Computed values

| Compound | Symmetry | System | experimental value | Theory | Remark | Result |
|---|---|---|---|---|---|---|
| Ni3Ir4 | I4/mmm | - | - | OFR2 | - | electronic density of states near the Fermi level (within about 0.2 eV) 1.310 states/eV per atom |
| MoCu5 | P-62m | with the lattice vectors of MoPd5 | - | DFT-PBEsol | - | incompressibility 60 GPa |
| Pb3SrTa2O9 | P-3m1 | with the lattice vectors of Ba3SrTa2O9 | - | DFT-r2SCAN | - | calculated minimum direct band gap 2.903 eV |
| V2Ni3Pd3 | Fmmm | with the lattice vectors of V2Pd3Au3 | - | MACE-MPA-0 (machine-learned potential) | - | incompressibility 50 GPa |
| WVSSe3 | P3m1 | - | - | rev-vdW-DF2 | - | V/N 19.4 Å^3/atom |
| Ti3WCu2 | P4/mmm | - | - | DFT-HSE06 | doubtful: the average over energy may be far from the value at the Fermi level itself, and can even change the other way | electronic density of states near the Fermi level (within about 0.2 eV) 0.582 states/eV per atom |
| CdIn2HfO6 | P-6m2 | - | - | mBEEF | - | V/N 14.1 Å^3/atom |
| Sc2Co3Si | P63/mmc | - | - | DFT-r2SCAN | - | formation enthalpy -0.50 eV per atom |
| Ru2CoNi2Al3 | R3m | - | - | DFT-PBEsol | - | net spin moment 0.31 μB per atom |
| C14H12N2O4 | P-1 | - | a = 3.804, b = 8.874, c = 9.876 Å (single crystal, 150 K, single-crystal diffraction, on the paper's own axes) | r²SCAN+D3(BJ) | - | lattice constant a 3.762 Å; b-axis lattice constant 8.804 Å; cell length c 9.609 Å; mass density 1.543 g/cm³; average nearest-neighbor distance 1.133 Å |
| CaNiCoC2 | I-4m2 | - | - | r²SCAN+rVV10 | - | electronic density of states near the Fermi level (within about 0.2 eV) 0.633 states/eV per atom |
| MgCdCo2O4 | Cmmm | - | - | DFT-PBEsol | - | V/N 10.1 Å^3/atom |
| AgNiIn2 | P3m1 | at 12 GPa | - | DFT-PBEsol | - | calculated band gap 0.00 eV |
| VHf2SeS5 | Cm | at 3 GPa | - | TM | - | net spin moment 0.12 μB per atom |
| NiAs-type NbS | - | external pressure of 2.5 GPa | - | DFT-HSE06 | - | calculated band gap 0.00 eV |
| MgPo | F-43m | - | - | PET-MAD-S 1.6 (machine-learned potential) | - | V/N 36.6 Å^3/atom |
| S | C2/m | - | S (Fddd): band gap 2.6 eV (300 K) | rev-vdW-DF2 | - | calculated band gap 0.62 eV |
| MgPb3S2SeTe | I4mm | under uniaxial strain of -0.8% in the [110] direction | - | DFT-PBEsol | - | median optical excitation energy 2.712 eV; energy difference ΔE with respect to the unstrained lattice 0.325 meV per atom; uniaxial normal stress (compression negative) -0.463 GPa |
| Ti3Ga4 | Immm | +1% uniaxial strain along [100] | - | DFT-r2SCAN | - | distance from Ga to its farthest first-shell neighbor 3.101 Å; average transverse strain -0.261 % |
| In5N4P | R3m | +2% uniaxial strain along [11-20], other dimensions held | - | DFT-PBEsol | - | electronic density of states near the Fermi level (within about 0.2 eV) 0.061 states/eV per atom; energy difference ΔE with respect to the unstrained lattice 3.609 meV per atom; uniaxial normal stress (compression negative) 3.481 GPa |
| Lu4AsTe3 | Cmmm | external pressure of 0.5 GPa | - | DFT (LDA) | - | electronic density of states near the Fermi level (within about 0.2 eV) 0.405 states/eV per atom |
| Rb2CaH4 | I4/mmm | - | volume 21.43 Å³/atom (diffraction) | DFT-r2SCAN | - | V/N 21.2 Å^3/atom |
| Pd3Al | Fm-3m | - | - | AM05 | - | electronic density of states near the Fermi level (within about 0.2 eV) 0.388 states/eV per atom; average vF 6.204 10⁵ m/s |
| AuSi4Sb2 | C2/m | - | - | DFT-PBEsol | - | formation enthalpy 0.21 eV per atom |